{"compound": "rhombohedral NdCuO2", "space_group": "#166", "method": "DFT (r2SCAN)", "bulk modulus B0 [GPa]": 117}
{"compound": "Li4Sr3Ge2N6", "space_group": "C2/m", "method": "DFT (r2SCAN)", "bulk modulus B0 [GPa]": 92}
{"compound": "tetragonal strontium molybdate(VI)", "method": "r2SCAN+rVV10", "bulk modulus B0 [GPa]": 78, "experimental value": "bulk modulus = 71 GPa (scheelite, powder, 300 K, high-pressure x-ray diffraction)"}
{"compound": "B2 ScAg", "space_group": "#221", "method": "DFT (r2SCAN)", "bulk modulus B0 [GPa]": 89}
{"compound": "rhombohedral FeAlO3", "space_group": "#148", "method": "r2SCAN+U", "bulk modulus B0 [GPa]": 233}
{"compound": "Sr5(AsO4)3F apatite", "method": "DFT (r2SCAN)", "bulk modulus B0 [GPa]": 76}
{"compound": "trigonal HgSbP", "space_group": "#156", "method": "r2SCAN+rVV10", "bulk modulus B0 [GPa]": 38}
{"compound": "Fe12SiB5", "space_group": "I422", "method": "DFT (r2SCAN)", "bulk modulus B0 [GPa]": 229}
{"compound": "AgCuAl2S4", "space_group": "I-4", "method": "r2SCAN+rVV10", "bulk modulus B0 [GPa]": 82}
{"compound": "orthorhombic AgMg2F5", "space_group": "#63", "method": "DFT (r2SCAN)", "bulk modulus B0 [GPa]": 77}
{"compound": "orthorhombic HfFeAl", "space_group": "#38", "method": "DFT (r2SCAN)", "bulk modulus B0 [GPa]": 135}
{"compound": "orthorhombic HfMoMn", "space_group": "#74", "method": "DFT (r2SCAN)", "bulk modulus B0 [GPa]": 164}
{"compound": "tetragonal ordered AlSb0.75As0.25", "space_group": "#121", "method": "r2SCAN+rVV10", "bulk modulus B0 [GPa]": 62}
{"compound": "orthorhombic Sc5Si2S2", "space_group": "#64", "method": "DFT (r2SCAN)", "bulk modulus B0 [GPa]": 94}
{"compound": "MoRuBe", "space_group": "Pnma", "method": "r2SCAN+rVV10", "bulk modulus B0 [GPa]": 261}
{"compound": "BaCd4Ge2", "space_group": "Cmmm", "method": "DFT (r2SCAN)", "bulk modulus B0 [GPa]": 53}
{"compound": "orthorhombic Sr3MgZn3", "space_group": "#63", "method": "DFT (r2SCAN)", "bulk modulus B0 [GPa]": 28}
{"compound": "orthorhombic Zr2Ir3Si5", "space_group": "#72", "method": "DFT (r2SCAN)", "bulk modulus B0 [GPa]": 200}
{"compound": "tetragonal Ta4GaSi", "space_group": "#97", "method": "DFT (r2SCAN)", "bulk modulus B0 [GPa]": 217}
{"compound": "orthorhombic Ca7Ge3N2", "space_group": "#65", "method": "DFT (r2SCAN)", "bulk modulus B0 [GPa]": 53}
{"compound": "Zn4O3S", "space_group": "R3m", "method": "DFT (r2SCAN)", "bulk modulus B0 [GPa]": 120}
{"compound": "triclinic Ag3ZnIn", "space_group": "#2", "method": "DFT (r2SCAN)", "bulk modulus B0 [GPa]": 85}
{"compound": "BaTm2NiO5", "space_group": "Pnma", "method": "DFT (r2SCAN)", "bulk modulus B0 [GPa]": 150}
{"compound": "nevskite (bismuth monoselenide)", "space_group": "#164", "method": "DFT (LDA)", "bulk modulus B0 [GPa]": 47}
{"compound": "BaAs2S4", "space_group": "P1", "method": "r2SCAN+rVV10", "bulk modulus B0 [GPa]": 28}
{"compound": "monoclinic YCr2AsO8", "space_group": "#8", "method": "r2SCAN+U", "bulk modulus B0 [GPa]": 74}
{"compound": "monoclinic Pd6Au3In", "space_group": "#11", "method": "DFT (r2SCAN)", "bulk modulus B0 [GPa]": 162}
{"compound": "chalcopyrite silver aluminum disulfide", "space_group": "#122", "method": "DFT (r2SCAN)", "bulk modulus B0 [GPa]": 70}
{"compound": "monoclinic Bi(HSeO3)(SeO3)", "space_group": "#9", "method": "r2SCAN+D4", "bulk modulus B0 [GPa]": 25}
{"compound": "cubic Sc2N", "space_group": "#227", "method": "r2SCAN+rVV10", "bulk modulus B0 [GPa]": 114}
{"compound": "monoclinic CuGeSiP3", "space_group": "#8", "method": "r2SCAN+rVV10", "bulk modulus B0 [GPa]": 100}
{"compound": "monoclinic Y2GaN3", "space_group": "#15", "method": "DFT (r2SCAN)", "bulk modulus B0 [GPa]": 138}